At the PET-OMat-S+D3(BJ) (machine-learned potential) level, InBi2SbTe6 (space group No. 8) shows a volume of 32.4 Å³/atom.

According to WC, ZnCo (space group No. 194) (remark: doubtful) has a mean Fermi velocity of 2.553 10⁵ m/s.

According to DFT-PBEsol, a thin (110)-oriented layer of Ga2NbSc (thickness of about 8 Å, with substitution of the outermost Nb by Hf) has a density of states within about 0.2 eV of the Fermi level of 0.787 states/eV per atom.

According to SevenNet-l3i5 (machine-learned potential), the (11-20) facet of WZrC (space group No. 156) (4.7 Å thin film) has a surface energy of 2.91 J/m2.

According to DFT (LDA), Ti8C2SeS (space group C222) has a volume of 15.2 Å³/atom.

According to DFT-PBEsol, the (11-20) facet of Al4P3As (space group No. 160) (3.9 Å thin film) has a calculated smallest direct gap of 2.215 eV.

According to DFT-PBEsol, NbTaC2 (space group No. 12) has a bulk modulus of 332 GPa.

At the PBE+D3(BJ) level, niobium at the tin position (Nb_Sn) (site 2 of 2) in SnSSe (space group No. 156) (25% Nb-doped) (remark: doubtful: the moment doesn't fit the electron count, so bands are partly filled on this k-mesh) shows a net spin moment of the cell of 0.666 μB and a largest spin moment on one atom of 0.461 μB.

According to DFT-PBE, the (0 1 0) facet of TiGeO4 (space group No. 65) (12.9 Å thin film) has an electron affinity of 6.63 eV.

At the r²SCAN+rVV10 level, cobalt at the nickel position (Co_Ni) in FeNiSb (space group No. 160) (1 in every 8 substituted) (remark: doubtful: the moment doesn't fit the electron count, so bands are partly filled on this k-mesh) shows a net spin moment of the cell of 0.710 μB and a largest spin moment on one atom of 3.304 μB.

According to DFT (LDA), the (11-20) facet of β-sodium disulfide (space group No. 194) (9.0 Å thin film) has an electron affinity of 2.70 eV.

At the PET-MAD-S 1.6 (machine-learned potential) level, VZrP (space group No. 62) shows a volume of 15.4 Å³/atom. Experiment gives it a volume of 15.39 Å³/atom (diffraction).

According to DFT (LDA), an atomically thin sheet of tetragonal barium tetrafluorostannate (2-layer slab) has an ionization energy of 5.85 eV.

According to DFT-r2SCAN, Sn2RbKO3 (space group No. 166) (remark: doubtful: the cell and its end members may not have kept one structure) has an energy of mixing from Rb2Sn2O3 and K2Sn2O3 in the R-3m structure of 1.666 meV/atom.

According to DFT (LDA), Sn2S3Se (space group No. 12) has a hole mass (harmonic mean over directions) of 0.435 m_e.

According to DFT-PBE, In2Ga2SbP3 (space group Fmm2) (remark: doubtful: it includes the strain energy of another functional's geometry) has a formation energy of -0.23 eV/atom.